Computed values

According to DFT-LDA, the strontium cobalt oxide SrCoO2 [P3121] has a density of 5.418 g/cm³, a mean distance to the nearest neighbour of 1.978 Å, a lattice constant a of 5.422 Å, a lattice constant c of 6.449 Å and a mean distance from Sr to its 14 nearest neighbours of 2.913 Å.
At the rVV10 level, SnGe3O4 [I4mm] shows a density of 5.192 g/cm³, a mean distance to the nearest neighbour of 2.119 Å, a lattice constant a of 5.245 Å, a lattice constant c of 9.312 Å, a mean distance from Sn to its 4 nearest neighbours of 2.261 Å and a mean distance from Ge to its 4 nearest neighbours of 2.109 Å.
According to GGA-PBEsol, La3Sc intermetallic [Pm-3m] has a density of 6.089 g/cm³, a mean distance to the nearest neighbour of 3.544 Å, a lattice constant a of 5.012 Å, a mean distance from La to its 12 nearest neighbours of 3.544 Å and a mean distance from Sc to its 12 nearest neighbours of 3.544 Å.
At the GGA-PBEsol level, Mo2CuNiAl8 intermetallic [P4/mmm] shows a density of 4.280 g/cm³, a mean distance to the nearest neighbour of 2.540 Å, a lattice constant a of 6.104 Å, a lattice constant c of 5.519 Å, a mean distance from Cu to its 10 nearest neighbours of 2.627 Å and a mean distance from Ni to its 10 nearest neighbours of 2.575 Å.
According to GGA-PBE, ordered Mg0.25Zn0.75S0.75Se0.25 [Amm2] has a density of 3.777 g/cm³, a mean distance to the nearest neighbour of 2.382 Å, a lattice constant a of 3.945 Å, a lattice constant b of 7.897 Å, a lattice constant c of 11.16 Å and a mean distance from Zn to its 4 nearest neighbours of 2.404 Å.
According to GGA-PBE, ordered Sc0.5Al0.5N [P4/mmm] has a density of 4.075 g/cm³, a mean distance to the nearest neighbour of 2.164 Å, a mean distance from Sc to its 6 nearest neighbours of 2.167 Å and a mean distance from Al to its 6 nearest neighbours of 2.167 Å.
At the GGA-PBEsol level, ordered PbHf0.5Ti0.5O3 [P4/mmm] shows a density of 9.448 g/cm³, a mean distance to the nearest neighbour of 2.145 Å, a lattice constant a of 5.662 Å, a lattice constant c of 4.039 Å and a mean distance from Pb to its 12 nearest neighbours of 2.840 Å.
At the r2SCAN+rVV10 level, the aluminum nitride AlN [P-6m2] shows a density of 2.889 g/cm³, a mean distance to the nearest neighbour of 1.806 Å and a mean distance from Al to its 3 nearest neighbours of 1.806 Å. In experiments on AlN (P63mc), the density is 3.3 g/cm³ (ceramic, 99% purity).
According to GGA-PBE, NiPtGeSi [Pm] has a density of 10.02 g/cm³, a mean distance to the nearest neighbour of 2.400 Å, a lattice constant a of 5.485 Å, a lattice constant b of 3.571 Å, a lattice constant c of 5.997 Å and a β of the conventional cell of 90.27 °.
According to GGA-PBE, BaSrMgWO6 [F-43m] has a density of 6.625 g/cm³, a mean distance to the nearest neighbour of 2.141 Å, a lattice constant a of 8.095 Å, a mean distance from Ba to its 12 nearest neighbours of 2.863 Å and a mean distance from Sr to its 12 nearest neighbours of 2.863 Å.
At the GGA-PBEsol level, the aluminum gallium oxide AlGaO3 [R3c] shows a density of 5.280 g/cm³, a mean distance to the nearest neighbour of 1.885 Å, a lattice constant a of 4.888 Å, a lattice constant c of 13.20 Å, a mean distance from Al to its 6 nearest neighbours of 1.923 Å and a mean distance from Ga to its 6 nearest neighbours of 2.003 Å.
According to GGA-PBEsol, ordered Zr0.25Hf0.5Ti0.25N [Cm] has a density of 10.42 g/cm³, a mean distance to the nearest neighbour of 2.197 Å, a lattice constant a of 10.41 Å, a lattice constant b of 3.144 Å, a lattice constant c of 5.460 Å and a β of the conventional cell of 100.0 °.
At the GGA-PBEsol level, ordered Cs0.75Rb0.25Cl [Im-3m] shows a density of 3.960 g/cm³, a mean distance to the nearest neighbour of 3.493 Å, a lattice constant a of 8.067 Å, a mean distance from Rb to its 8 nearest neighbours of 3.493 Å and a mean distance from Cs to its 8 nearest neighbours of 3.493 Å.
According to GGA-PBEsol, the scandium aluminum gallium oxide ScAl2GaO6 [R3] has a density of 4.636 g/cm³, a mean distance to the nearest neighbour of 1.899 Å, a lattice constant a of 4.979 Å, a lattice constant c of 13.24 Å, a mean distance from Sc to its 6 nearest neighbours of 2.114 Å and a mean distance from Al to its 6 nearest neighbours of 1.928 Å.
According to r²SCAN, tetragonal SrTiO3 has a density of 5.087 g/cm³, a mean distance to the nearest neighbour of 2.103 Å, a lattice constant a of 5.528 Å, a lattice constant c of 7.840 Å and a mean distance from Sr to its 8 nearest neighbours of 2.721 Å. As measured, it has a = 5.511, c = 7.796 Å (diffraction). As measured, SrTiO3 (phase not stated) has a density of 5110 kg/m³ (single crystal, cubic m3m).
At the GGA-PBEsol level, Pb8SeS3Te4 [R-3m] shows a density of 8.196 g/cm³, a mean distance to the nearest neighbour of 3.043 Å, a lattice constant a of 8.763 Å, a lattice constant c of 21.41 Å, a mean distance from Se to its 6 nearest neighbours of 3.033 Å and a mean distance from S to its 6 nearest neighbours of 2.989 Å.
According to GGA-PBE, ordered Cd0.375Mg0.625S0.625Se0.375 [Cm] has a density of 3.484 g/cm³, a mean distance to the nearest neighbour of 2.510 Å, a lattice constant a of 27.99 Å, a lattice constant b of 4.176 Å, a lattice constant c of 7.225 Å and a β of the conventional cell of 104.9 °.
According to GGA-PBEsol, In2AlGa2As5 [P1] has a density of 5.166 g/cm³, a mean distance to the nearest neighbour of 2.490 Å, a lattice constant a of 5.836 Å, a lattice constant b of 7.125 Å, a lattice constant c of 7.152 Å and a mean distance from Ga to its 4 nearest neighbours of 2.461 Å.
At the GGA-PBEsol level, the lithium bismuth niobium oxide Li2BiNbO6 [C2/m] shows a density of 5.357 g/cm³, a mean distance to the nearest neighbour of 2.024 Å, a lattice constant a of 5.156 Å, a lattice constant b of 9.849 Å, a lattice constant c of 10.29 Å and a β of the conventional cell of 102.2 °.
According to r²SCAN, CdPbSSe [I-4m2] has a density of 7.136 g/cm³, a mean distance to the nearest neighbour of 2.748 Å, a lattice constant a of 5.937 Å, a lattice constant c of 11.37 Å, a mean distance from Pb to its 6 nearest neighbours of 2.987 Å and a mean distance from Cd to its 6 nearest neighbours of 2.873 Å.
According to DFT-LDA, Li3PSe2S2 [Fmm2] has a density of 2.874 g/cm³, a mean distance to the nearest neighbour of 2.219 Å, a lattice constant a of 7.982 Å, a lattice constant b of 8.033 Å, a lattice constant c of 9.870 Å and a mean distance from S to its nearest neighbour of 2.050 Å.
At the GGA-PBEsol level, ordered SrHf0.25Zr0.25Ti0.5O3 [Pmm2] shows a density of 5.768 g/cm³, a mean distance to the nearest neighbour of 2.059 Å, a lattice constant a of 5.713 Å, a lattice constant b of 7.922 Å, a lattice constant c of 5.775 Å and a mean distance from Hf to its 6 nearest neighbours of 2.043 Å.
According to GGA-PBEsol, ordered Al0.8In0.2As0.6Sb0.4 [Cm] has a density of 4.365 g/cm³, a mean distance to the nearest neighbour of 2.515 Å, a lattice constant a of 13.94 Å, a lattice constant b of 4.215 Å, a lattice constant c of 10.29 Å and a β of the conventional cell of 119.6 °.
According to GGA-PBEsol, ordered Zn0.75Cd0.25Te [P-43m] has a density of 5.761 g/cm³, a mean distance to the nearest neighbour of 2.660 Å, a lattice constant a of 6.180 Å, a mean distance from Zn to its 4 nearest neighbours of 2.643 Å and a mean distance from Cd to its 4 nearest neighbours of 2.780 Å.